Calculated properties

formula, space group, case, theory, remark, result, observed
tetragonal MoHfN2, P4/mmm, -, GGA-PBE, -, enthalpy of formation -0.94 eV per atom, -
h-boron nitride, P63/mmc, -3% equibiaxial strain in (0001), rev-vdW-DF2, -, elastic strain energy 59.23 meV atom⁻¹; direction-averaged in-plane stress σip (positive for tension) -37.80 GPa, -
rhombohedral MnV3NbTa, R3m, -2% equibiaxial strain in (0001), PET-MAD-S 1.6 (machine-learned potential), -, elastic strain energy 10.15 meV atom⁻¹; direction-averaged in-plane stress σip (positive for tension) -5.533 GPa, -
orthorhombic Ge5SSe2Te2, Imm2, -, PET-MAD-S 1.6 (machine-learned potential), -, enthalpy of formation -0.08 eV per atom, -
cubic Ag3Hf, Pm-3m, -, LDA, -, c44 40.62 GPa; VRH Poisson's ratio 0.423; longitudinal sound velocity vl (polycrystalline) 3.733 km s⁻¹; shear sound speed (polycrystalline) 1.365 km s⁻¹; θD from elastic constants 177.9 K, -
hexagonal Al5C3N, P63/mmc, +1% axial strain in the [0001] direction, PET-MAD-S 1.6 (machine-learned potential), -, volume 11.2 Å³ per atom, unstrained Al5C3N (P63mc): volume 11.22 Å³/atom (diffraction)
CoBiTe, P2/m, +1.2% uniaxial strain along [100], GGA-PBE, -, cell length a 5.590 angstrom; b-axis length 3.832 angstrom; c 6.408 angstrom; mass per unit volume 9.591 g/cc; average distance from each atom to its closest neighbor 2.588 angstrom; min. Bi–1NN distance 2.661 angstrom, -
tetragonal Ti2MgSrO6, P4mm, -, GGA-PBEsol, without LO-TO splitting, highest phonon wavenumber at q = 0 (without LO–TO splitting) 798 cm⁻¹, -